Computed values

Task: estimate the DFT (PBEsol) result for GaSb (I-4m2) (-0.75% uniaxial strain along [110]).
Answer: cell volume per atom 22.7 Å3/atom

Q: What does GLLB-SC give for AlBN2 (Pmm2) (at 4.5 GPa) (remark: doubtful)?
A: The hole eff. mass (directional harmonic avg.) is 1.192 m_0.

Task: estimate the DFT-LDA result for CdZn2S3 (P3m1) (-3.6% uniaxial strain along [1-100]).
Answer: calculated band gap 1.07 eV

Task: estimate the DFT (PBEsol) result for Y2Ti2O3S3 (P-4m2) (remark: doubtful).
Answer: total magnetic moment per atom 0.08 μB per atom

When unstrained InSe (phase not stated) is measured, the electron mass is 0.143 m_e.
Task: estimate the PBE+D3(BJ) result for monoclinic InSe (+3.6% biaxial strain in the (001) plane, other dimensions held).
Answer: conduction-band effective mass 0.20 m_0

Q: What does PET-OMat-S (machine-learned potential) give for ordered Hf0.75Ti0.25N (P21/m)?
A: The cell volume per atom is 11.2 Å3/atom.

Q: What does DFT-LDA give for BaSnZrTiO6 (F-43m) (remark: doubtful)?
A: The conduction-band effective mass is 0.62 m_0.

Task: estimate the r2SCAN+D3(BJ) result for NbW3Te8 (Pm).
Answer: lattice constant a 6.392 Å, b 3.528 Å, cell length c 13.70 Å, mass per unit volume 8.966 g/cm³, average nearest-neighbor distance 2.750 Å and β angle of the conventional unit cell 93.39 deg

Measurements on unstrained Ni (Fm-3m) find an ordered moment of 0.6 μB (for Ni, reduced to saturation at 0 K).
Task: estimate the DFT (PBEsol) result for Ni (-0.5% biaxial strain in the (111) plane).
Answer: D(E) averaged from about 0.2 eV below to about 0.2 eV above EF 1.634 states/eV per atom, ⟨vF⟩ 2.858 10⁵ m/s, spin polarisation near the Fermi level -79.29 %, largest atomic spin magnetic moment 0.615 μ_B, E_strained − E_unstrained 0.844 meV atom⁻¹ and avg. in-plane stress (+ = tension) -2.487 GPa

Q: What does Stillinger-Weber (force field) give for a 2D slab of WSSe (-1.5% biaxial strain in its plane)?
A: The E_strained − E_unstrained is 6.509 meV atom⁻¹ and the mean in-plane 2D stress (positive = tensile) is -2.416 N/m.

Task: estimate the DFT (PBE) result for ZnGeN2 (P3m1) (+2.4% biaxial strain in the (10-10) plane).
Answer: cell length c 5.488 Å, mass per unit volume 5.569 g/cm³, average nearest-neighbor distance 1.901 Å, distance from zinc to the closest atom in its first coordination shell 2.001 Å, maximum distance from Zn to its first-shell neighbors 2.190 Å and lattice strain perpendicular to the (10-10) planes -1.537 %

Q: What does DFT (PBEsol) give for AuCu5Sn6 (C2/m)?
A: The lattice constant a is 21.61 Å, the b is 4.150 Å, the cell length c is 5.099 Å, the mass per unit volume is 8.911 g/cm³, the average nearest-neighbor distance is 2.612 Å and the β angle of the conventional unit cell is 90.28 deg.